With GGA-PBEsol, we obtain for LaOs4Sb12 in Im-3 a compressional wave velocity v_p of 4.41 km s⁻¹, a shear sound velocity of 2.44 km s⁻¹ and a Debye temperature T_D of 279 K. In the lab, it shows a Debye temperature of 270 K (single crystal, calorimetric, relaxation calorimetry).
Calculations on marcasite chromium diantimonide with MS2 yield a Cr spin moment of 2.56 μ_B. In the lab, it shows an ordered moment of 1.94 μB (marcasite, for Cr, neutron diffraction).